Simulation summary

When Ba3Sr2Ca (space group Cmmm, orthorhombic) is calculated with HSE06, the near-Fermi-level density of states (DOS, window half-width ≈ 0.2 eV) is 1.200 states/eV per atom.
We ran HSE06 on Ag2CdGeS4 (space group Pna2_1, orthorhombic) and found that its unit-cell edge length a is 13.87 Å, its cell length b is 8.105 Å and its c lattice constant is 6.645 Å. In experiments on it, a = 13.742, b = 8.037, c = 6.591 Å (single crystal, single-crystal X-ray diffraction, on the paper's own axes).